DFT results

Ga5P4As in R3m
functional: PBE
remark: without LO-TO splitting
highest zone-center phonon: 368 cm⁻¹

KLaTi2O6 in I-42m
functional: PBE0
calculated smallest direct gap: 4.198 eV

Se in No. 152, +2% [11-20] uniaxial strain
functional: PBE
calculated smallest direct gap: 0.560 eV
experimental value: unstrained Se (P3221): smallest direct gap = 1.95 eV (at an unstated temperature)

MoIn4 in No. 71
functional: PBEsol
remark: doubtful
density: 7.921 g/cm³